Calculated properties

Formula & Symmetry & Functional & B$_{0}$ [GPa] & lab value \\
\hline
triclinic O$_{32}$S$_{8}$Te$_{7}$W & P1 & r²SCAN & 24 & - \\
Sr2GeS4 & P21/m & r²SCAN & 36 & - \\
orthorhombic TaCoB (tantalum cobalt boride) & Pmmn & r2SCAN+rVV10 & 290 & - \\
orthorhombic BrCrTe & Pmmn & r2SCAN+rVV10 & 30 & - \\
spinel CoCr2O4 & Fd-3m & r2SCAN+U & 198 & bulk modulus 209 GPa (powder, synchrotron XRD in diamond anvil cell) \\
Y2Mo3Si4 & Pnma & r²SCAN & 160 & - \\
monoclinic Ba$_{2}$LaBiO$_{6}$ (barium lanthanum bismuth oxide) & C2/m & r2SCAN+rVV10 & 119 & - \\
AgAlGeSe4 & I-4 & r2SCAN+rVV10 & 40 & - \\
AlB2-type TaB2 & P6/mmm & LDA & 334 & bulk modulus 336.3 GPa (AlB2-type hexagonal, powder, equation of state from high-pressure X-ray diffraction) \\
monoclinic Ge$_{5}$Te$_{6}$ & C2/m & r²SCAN & 27 & - \\
CaIrO3 & Pnma & r²SCAN & 194 & bulk modulus 198 GPa (single crystal, single-crystal compression to 8 GPa) \\
Mn5Si3-type Si$_{3}$Zr$_{5}$ & - & PBEsol & 137 & - \\
orthorhombic CsCdBr$_{3}$ (cesium cadmium bromide) & Pnma & r2SCAN+rVV10 & 20 & - \\
rhombohedral intermetallic Lu$_{3}$Pt$_{4}$ & R-3 & r²SCAN & 135 & - \\
triclinic AgCd$_{8}$Zn$_{3}$Te$_{12}$ (silver cadmium zinc telluride) & P1 & r²SCAN & 42 & - \\
orthorhombic AsScTe & Pnma & r²SCAN & 73 & - \\